Computed values

* orthorhombic BaTiO$_{3}$: HSE06 computed E$_{g}$ 3.87 eV [experimental value: BaTiO3 (P4mm): band gap = 3.4 eV (bulk)]
* cubic AgPd$_{2}$Sn (#216): RPBE computed E$_{g}$ 0.00 eV
* tetragonal ordered Sn$_{0.5}$Ge$_{0.25}$Si$_{0.25}$ (#115), 1.5 GPa: HSE06 computed E$_{g}$ 0.68 eV
* rhombohedral RbO$_{3}$Br (#160), using the CsO$_{3}$Br cell parameters: PBE computed E$_{g}$ 4.24 eV
* trigonal Au$_{3}$In (#164): rVV10 computed E$_{g}$ 0.00 eV
* Al6P3AsSb2 (Pm): PBEsol computed E$_{g}$ 0.58 eV
* cubic W$_{6}$PtAl (#200): LDA computed E$_{g}$ 0.00 eV
* Hf2N2ClBr, sheet: r2SCAN computed E$_{g}$ 2.50 eV
* monoclinic In$_{2}$GaN$_{3}$ (#9): HSE06@PBE computed E$_{g}$ 0.99 eV
* monoclinic Ti$_{3}$VO$_{6}$ (#6), uniaxial [010] strain of +2%: PBE computed E$_{g}$ 0.00 eV
* GaTe, 2D sheet, +6% in-plane biaxial strain: PBE+D4 computed E$_{g}$ 0.75 eV
* monoclinic Na$_{2}$CO$_{3}$, uniaxial [001] strain of +3%: HSE06@PBE computed E$_{g}$ 5.76 eV
* ScInSb2S6, sheet: MS2 computed E$_{g}$ 1.15 eV
* TiGeO4 (Cmmm): PBEsol computed E$_{g}$ 1.27 eV
* cubic LiAg$_{2}$Bi (#225), using the LiAg$_{2}$Sb cell parameters: PBEsol computed E$_{g}$ 0.00 eV
* trigonal ordered Cd$_{0.5}$Zn$_{0.5}$S (#156), biaxial ε$_{∥}$ = -2.4%, (10$\bar{1}$0) plane: r2SCAN computed E$_{g}$ 1.71 eV
* tetragonal ZrGeTe (#129): r2SCAN+rVV10 computed E$_{g}$ 0.00 eV [experimental value: band gap = 0 eV (tetragonal ZrSiS-type (PbFCl-type), metallic, no gap)]
* alpha-NaOH: PBE computed E$_{g}$ 2.83 eV
* trigonal ordered Ge$_{0.5}$Sn$_{0.5}$Ta$_{2}$C$_{2}$ (#156), shear strain of +2.25% between the [11$\bar{2}$0] and [1$\bar{1}$00] directions: PBEsol computed E$_{g}$ 0.00 eV
* monoclinic ordered In$_{0.4}$Ga$_{0.6}$P$_{0.6}$As$_{0.4}$ (#8), biaxial ε$_{∥}$ = -0.75%, (100) plane: PBE computed E$_{g}$ 0.50 eV
* rutile SnO2 (P42/mnm), +1% biaxial strain in the (001) plane: PBE0@PBE computed E$_{g}$ 3.44 eV [experimental value: unstrained SnO2 (rutile, P42/mnm): band gap = 3.54 eV (298 K, direct)]
* monoclinic AuAlCl$_{4}$ (#12): r2SCAN+rVV10 computed E$_{g}$ 1.80 eV
* trigonal HfTaNbC$_{3}$ (#156), using the VTaNbC$_{3}$ cell parameters: LDA computed E$_{g}$ 0.00 eV
* orthorhombic CaFeOS (#36), biaxial ε$_{∥}$ = -1.5%, (001) plane: PBE computed E$_{g}$ 0.00 eV [experimental value: unstrained CaFeOS (polar hexagonal layered, CaZnOS type, P63mc): band gap = 1.43 eV (powder, diffuse reflectance UV-visible spectroscopy)]
* rhombohedral Mn$_{2}$ZrGeO$_{6}$ (#146): PBEsol computed E$_{g}$ 1.37 eV
* rutile TiO$_{2}$, biaxial ε$_{∥}$ = +1.5%, (001) plane: GW (G0W0 from PBE) computed E$_{g}$ 3.31 eV [experimental value: unstrained TiO2 (rutile, P42/mnm): band gap = 3.03 eV (single crystal, at low temperature, 2pxy exciton peak at same energy, photoabsorption)]
* orthorhombic ordered W$_{0.5}$Mo$_{0.5}$Te$_{2}$ (#51): r2SCAN+rVV10 computed E$_{g}$ 0.87 eV
* trigonal HfPI (#156): HSE06 computed E$_{g}$ 2.21 eV
* Ga5Al3Se6S2 (P3m1), +1% biaxial strain in the (0001) plane: HSE06@PBE computed E$_{g}$ 1.56 eV
* Hf4Se3S5 (P3m1): rev-vdW-DF2 computed E$_{g}$ 0.72 eV
* GeSi3O8 (P3): WC computed E$_{g}$ 4.85 eV
* tetragonal SrTiO$_{3}$ (#99): GW (G0W0 from PBE) computed E$_{g}$ 3.38 eV [experimental value: SrTiO3 (cubic perovskite, Pm-3m): band gap = 3.2 eV]